First-principles data

KAlSi (P63/mmc)
functional: vdW-DF3-opt2
volume per atom: 27.9 Å^3/atom

ordered IrAsSe0.75S0.25 (No. 146)
functional: HSE
softest optical mode frequency at q = 0 (negative if unstable): 123.0 cm-1

Si2Se (No. 11)
functional: r2SCAN+rVV10
remark: doubtful: so small a gap may close between the k-points
calculated energy gap: 0.03 eV

ordered Ba0.5Sr0.5Cu2O2 (No. 119)
functional: GGA-PBEsol
remark: doubtful
cell parameter along the c axis: 9.864 Å

ordered Cd0.25Hg0.25Zn0.5Te (No. 156)
functional: Stillinger-Weber (force field)
VRH shear modulus G: 19.01 GPa
polycrystalline Young's modulus (Hill): 50.43 GPa
C11: 80.51 GPa
C12: 37.82 GPa
C13: 31.97 GPa
C33: 72.38 GPa

AgInGeO4 (I-4)
functional: r²SCAN
volume per atom: 16.4 Å^3/atom

Fe2NiSn (No. 216)
functional: PET-OMat-S (machine-learned potential)
remark: without LO-TO splitting
highest optical phonon frequency at Γ: 234 cm-1

Pb3Sn2S2Se3 (No. 160), biaxial ε∥ = -1%, (11-20) plane
functional: HISS+SOC
volume per atom: 27.2 Å^3/atom

Co7Au (No. 225)
functional: LDA (VWN)
total magnetic moment per atom: 1.43 μB/atom

Hf2TiZr6Ag3 (No. 65), biaxial ε∥ = +3%, (001) plane
functional: GGA-PBEsol
D(E) averaged from about 0.4 eV below to about 0.4 eV above EF: 0.884 states/eV per atom
energy difference ΔE with respect to the unstrained lattice: 10.58 meV/atom
⟨σ∥⟩ (tension positive): 2.497 GPa

NaLi2MoF6 (No. 148), +1.5% strain applied along the [0001] axis
functional: optB88-vdW
calculated energy gap: 1.92 eV

Co2PdAl3 (No. 123)
functional: GGA-PBEsol
D(E) averaged from about 0.2 eV below to about 0.2 eV above EF: 0.369 states/eV per atom
VRH shear modulus G: 96.21 GPa
polycrystalline Young's modulus (Hill): 245.9 GPa
C11: 325.4 GPa
C12: 85.71 GPa
C13: 151.4 GPa

HfTiHg (P4/nmm), on the lattice of HfTiAg
functional: r²SCAN
D(E) averaged from about 0.2 eV below to about 0.2 eV above EF: 0.972 states/eV per atom

FeAu2Rh (No. 119), under an applied pressure of 4 GPa
functional: HSE
remark: without LO-TO splitting
highest optical phonon frequency at Γ: 192 cm-1

SrZrO3 (SZO) (No. 167)
functional: r2SCAN+D3(BJ)
E_form: -3.64 eV/atom
observed: SrZrO3 (orthorhombic perovskite, Pnma): formation enthalpy -1768 kJ/mol (powder, 298.15 K, emf third-law analysis combined with binary oxide data)

YAuGa (No. 194)
functional: r²SCAN
remark: doubtful
softest optical mode frequency at q = 0 (negative if unstable): 32.72 cm-1

CsPtO6I (No. 149)
functional: WC
remark: doubtful
hole eff. mass (directional harmonic avg.): 3.314 mₑ

ordered In0.2Al0.4Ga0.4P0.2As0.8 (No. 8)
functional: PET-OMAD-S (machine-learned potential)
bulk modulus: 65 GPa

TePI (P3m1)
functional: TASK
remark: doubtful
electron effective mass m*: 0.28 mₑ

VW (No. 227)
functional: PET-OMAD-S (machine-learned potential)
VRH shear modulus G: 64.48 GPa
polycrystalline Young's modulus (Hill): 176.9 GPa
C11: 327.4 GPa
C12: 182.2 GPa
C44: 59.56 GPa
ν (Hill average): 0.372

GeTiO4 (Cmmm), on the lattice of GeSiO4
functional: r²SCAN
softest optical mode frequency at q = 0 (negative if unstable): -129.6 cm-1

PtCd5 (No. 65), cell parameters taken from PtAu5
functional: GGA-PBEsol
softest optical mode frequency at q = 0 (negative if unstable): 95.76 cm-1

ordered NaGaS1.5Se0.5 (No. 160)
functional: rVV10
volume per atom: 26.5 Å^3/atom

ScInSb2S6 (No. 160), (0001) in-plane biaxial strain of +3%, no out-of-plane cell relaxation
functional: r2SCAN+rVV10
softest optical mode frequency at q = 0 (negative if unstable): -27.84 cm-1

L12 Fe3Ga
functional: HSE03
volume per atom: 12.8 Å^3/atom
observed: volume 12.67 Å³/atom (diffraction)

K2CuCl (Cmcm)
functional: GGA-PBEsol
softest optical mode frequency at q = 0 (negative if unstable): 29.39 cm-1

ordered Sc0.75In0.25N (No. 139), +1% strain applied along the [001] axis
functional: r²SCAN
volume per atom: 11.8 Å^3/atom

KNaSrSn (No. 216)
functional: PET-MAD-S 1.6 (machine-learned potential)
E_form: -0.39 eV/atom

ordered IrAsTe0.75Se0.25 (No. 146)
functional: r²SCAN
mass per unit volume: 10.91 g/cm³
average distance from each atom to its closest neighbor: 2.523 Å
cell parameter a: 8.672 Å
cell parameter along the c axis: 10.72 Å
average nearest-neighbor distance around Te (CN = 4): 2.617 Å
average nearest-neighbor distance around Se (CN = 4): 2.580 Å

InGa7As8 (R3m)
functional: SOGGA
remark: doubtful: it includes the strain energy of another functional's geometry
E_form: -0.25 eV/atom

LaCdSi2 (No. 164)
functional: optPBE-vdW
volume per atom: 23.8 Å^3/atom

Hf2Ga (No. 140)
functional: r²SCAN
phonon resistivity ρph perpendicular to c at T = 300 K: 55.96 μΩ cm
e-ph resistivity at 300 K (I ∥ c): 21.36 μΩ cm
dimensionless electron–phonon coupling λel-ph: 0.541
electronic mean free path at T = 300 K: 3.504 nm